Calculated properties

When B2 nickel monoaluminide in Pm3̄m, #221 is calculated with LDA (remark: doubtful: it includes the strain energy of another functional's geometry), the ΔEf is -0.7 eV/atom. Experimentally, NiAl (Pm-3m) has a formation enthalpy of -117.6 kJ/mol (298 K, solid alloy from solid Ni and Al).

When Hf₃Zr₃C₂N₂ in Pm, #6 (+1.6% biaxial strain in the (010) plane) is calculated with PW91, the DOS within ~0.2 eV of EF is 0.601 states/eV per atom.

When Li₈HfO₆ (lithium hafnium oxide) in R3̄, #148 (at 2.5 GPa) is calculated with PBEsol, the directional harmonic mean hole mass ⟨1/mh*⟩⁻¹ is 1.265 mₑ.

When CrZrCN in P4/mmm, #123 (on the lattice of VZrCN) is calculated with WC, the calculated band-gap energy is 0.0 eV.

We ran r²SCAN on L12 Ag₃Mg and found that its volume per atom is 17 Å³/atom. Experimentally, it has a volume of 17.34 Å³/atom (diffraction).

When CdHgS₂ (cadmium mercury sulfide) in P3m1, #156 is calculated with PBE, the lowest zone-center optical phonon frequency (negative if imaginary) is 32.14 cm-1.

We ran r²SCAN on Al3Ga3N4Sb2 in Amm2 (remark: doubtful) and found that its DOS within ~0.4 eV of EF is 0.246 states/eV per atom.

When an ultrathin sheet of Al₂SeS (+6% biaxial strain in its plane) is calculated with revPBE, the calculated band-gap energy is 1.7 eV.

When intermetallic HfCrFe₂ in P4/mmm, #123 (-3.6% uniaxial strain along [001]) is calculated with r²SCAN, the volume per atom is 13 Å³/atom.

When MnNiMo2O8 in C2/m is calculated with r²SCAN, the largest local magnetic moment (spin contribution) is 4.450 Bohr magnetons.

When W₄SeTe₇ in P3m1, #156 (-3% uniaxial strain along [1-100], other dimensions held) is calculated with HSE06@PBE, the calculated minimum direct band gap is 1.234 eV.

We ran LDA on CoNi₃GeSi₃ in Pm, #6 (+2.4% biaxial strain in the (001) plane) and found that its unit-cell parameter a is 5.300 Å, its cell parameter along the b axis is 3.302 Å, its c-axis lattice parameter is 5.515 Å, its D_calc is 6.742 g cm⁻³, its average distance from each atom to its closest neighbor is 2.270 Å and its minimum first-shell distance around Si is 2.247 Å.